DFT results

Formula; Space group; Case; experiment; Method; Remark; Result
CoCuAl; #216; -; -; GGA-PBEsol; without LO-TO splitting; ω_max(Γ) 316 cm⁻¹
CrZrCN; #123; -; -; LAK; doubtful: it includes the strain energy of another functional's geometry; ΔH_f -0.73 eV per atom
Sc2YInO6; #146; biaxially strained by +1.5% in the (0001) plane; -; PET-OMAD-S (machine-learned potential); -; cell volume per atom 12.6 Å3/atom
α-Ga4GeO8; C2/m; -; -; GGA-PBE; doubtful: it includes the strain energy of another functional's geometry; ΔH_f -1.72 eV per atom
vanadium oxytrifluoride (VOF3); #30; biaxially strained by -1.5% in the (100) plane; -; GGA-PBE; -; calculated band-gap energy 2.18 eV
Cs2AlGaS4; #5; biaxially strained by +2.4% in the (001) plane; -; GGA-PBEsol; -; cell volume per atom 31.3 Å3/atom
Cu3In; #164; 4 GPa; -; DFT-LDA; -; volumetric strain -2.987 %
HfTi5N6; C2/m; +1.6% biaxial strain in the (010) plane; -; DFT-LDA; -; calculated band-gap energy 0.00 eV
silicon pyrophosphate (SiP2O7); #14; -; -; revPBE; doubtful: it includes the strain energy of another functional's geometry; ΔH_f -1.91 eV per atom
Ba2RuNbO6; P4/mmm; -; -; MACE-MPA-0 (machine-learned potential); -; cell volume per atom 14.0 Å3/atom
hexagonal sodium antimonide; #194; biaxially strained by -1.5% in the (0001) plane; -; PBE+D3(BJ); -; minimum optical phonon frequency ω_min at the Γ point (imaginary modes negative) 46.46 cm⁻¹
LiBF4; P-43m; -; -; PET-MAD-S 1.6 (machine-learned potential); -; "Hill shear modulus 21.73 GPa; Hill Young's modulus E_H 55.99 GPa; elastic stiffness coefficient c11 74.30 GPa; elastic stiffness coefficient c12 29.02 GPa; elastic stiffness coefficient c44 21.14 GPa; Poisson's ratio from the Hill-averaged bulk and shear moduli 0.288"
HfZrGe2O8; #3; shear strain of +3.38% between the [010] and [001] directions; -; r²SCAN; -; "directionally averaged hole effective mass (harmonic mean) 1.701 m0; E_strain 2.228 meV per atom; shearing stress 1.930 GPa"
ordered Sn0.125Ge0.625Si0.25; #156; -1.5% uniaxial strain parallel to [0001]; -; r²SCAN; -; calculated band-gap energy 0.00 eV
NaSrP; #189; biaxially strained by +1% in the (0001) plane; -; PET-MAD-S 1.6 (machine-learned potential); -; minimum optical phonon frequency ω_min at the Γ point (imaginary modes negative) 88.06 cm⁻¹
B3 zinc oxide; -; -; ZnO (zincite, P63mc): formation enthalpy -83.7 kcal/mol (298 K); MACE-MPA-0+D3(BJ) (machine-learned potential); -; ΔH_f -1.57 eV per atom
Hf2ZrWN4; P2/m; -; -; r2SCAN+rVV10; -; density of states within about 0.2 eV of the Fermi energy 0.267 states/eV per atom
cubic titanium dioxide; #225; -; TiO2 (phase not stated): formation enthalpy -940 kJ/mol (298 K); GGA-PBEsol; doubtful: it includes the strain energy of another functional's geometry; ΔH_f -2.89 eV per atom
Ni4AgCuSn2; P4/mmm; -2% biaxial strain in the (100) plane; -; SevenNet-l3i5 (machine-learned potential); -; "E_strain 6.472 meV per atom; mean in-plane stress σ_∥ (positive = tensile) -3.832 GPa"
γ-dicalcium silicate; -; biaxially strained by -1.2% in the (010) plane; -; GGA-PBEsol; -; "d_max from Si to its first coordination shell 1.662 Å; strain perpendicular to the (010) plane 1.077 %"
L10 NiFe; #123; -; volume 11.49 Å³/atom (diffraction); GGA-PBE; -; cell volume per atom 11.4 Å3/atom
Ga3Al4P4As3; #160; -; -; GGA-PBE; -; average electron effective mass 0.12 m0
rock-salt TiC; Fm-3m; at 5 GPa; -; GFN1-xTB (tight binding); without LO-TO splitting; ω_max(Γ) 399 cm⁻¹
Sr2CdGaBi4; #119; -; -; GGA-PBE; -; density of states within about 0.2 eV of the Fermi energy 0.300 states/eV per atom
AlYIn2O6; #156; 9 GPa; -; rSCAN; -; average electron effective mass 0.31 m0
tristrontium tungstate (Sr3WO6); #148; at the lattice parameters of Ca3WO6; -; WC; -; calculated band-gap energy 3.49 eV
Hf3Ti2Ga3; #193; biaxially strained by +0.8% in the (0001) plane; -; GGA-PBEsol; doubtful; "density of states within about 0.4 eV of the Fermi energy 0.897 states/eV per atom; spin polarisation in the vicinity of the Fermi level -4.10 %"
Pb2ZrSnSe6; #8; -; -; GGA-PBEsol; -; ΔH_f -0.55 eV per atom
In5N2P3; Cm; -2% biaxial strain in the (11-20) plane; -; PET-OMat-S (machine-learned potential); -; "E_strain 7.677 meV per atom; mean in-plane stress σ_∥ (positive = tensile) -2.863 GPa"
Si3Ge3N8; Cc; -; -; HSE06+D3(BJ); -; calculated direct gap E_g,dir 5.138 eV
molybdenum disulfide (MoS2); -; 2D slab; -; GGA-PBEsol; -; Γ-point frequency of the computational cell's topmost phonon branch 461.7 cm⁻¹
SrGeTi2O6; P4mm; -; -; MACE-MPA-0 (machine-learned potential); doubtful: it relaxed to a cell whose proportions differ from the given one's by over 8%; B_0 69 GPa